DFT results

1. Ga2PAs (P3m1), on the lattice of In2PAs: GFN1-xTB (tight binding) Hill shear modulus 26.15 GPa, VRH-averaged elastic modulus E 59.69 GPa, second-order elastic constant C11 65.90 GPa, second-order elastic constant C12 12.23 GPa, second-order elastic constant C13 6.73 GPa, second-order elastic constant C33 66.67 GPa
2. AuCl (aurous chloride), freestanding sheet, biaxial strain ε_∥ = -0.5%: PBE average electron effective mass 2.61 m₀
3. RbZrFeAs2 (I-4m2), AFM, alternating (001) planes: LDA magnetic moment per atom 0.00 μ_B/atom
4. ordered InGa0.5Al0.5O3 (Cm): SevenNet-l3i5+D3(BJ) (machine-learned potential) heat of formation -1.97 eV per atom
5. BaSrFeBiO6 (F-43m), -0.5% uniaxial strain along [110]: PET-OMat-S (machine-learned potential) (remark: not the ground state) cell volume per atom 14.3 Å³/atom
6. AgCuS (copper silver sulfide) (Pnma), uniaxial strain ε = +1.5% along [010]: WC calculated minimum direct band gap 0.730 eV [observed: unstrained AgCuS (room-temperature orthorhombic (beta), Cmc21): band gap = 1.25 eV (powder, 300 K, diffuse reflectance)]
7. ordered GeSe0.75S0.25 (Pc): r2SCAN (remark: doubtful: it includes the strain energy of another functional's geometry) heat of formation -0.20 eV per atom
8. ordered Mg0.25Cd0.5Zn0.25O (Cm), uniaxial strain ε = -1.5% along [100]: PBEsol unit-cell parameter a 12.45 Å, b-axis lattice constant 3.407 Å, c-axis lattice parameter 5.830 Å, calculated density 5.680 g cm⁻³, average nearest-neighbor distance ⟨d_NN⟩ 2.016 Å, d_min(Mg–first shell) 1.945 Å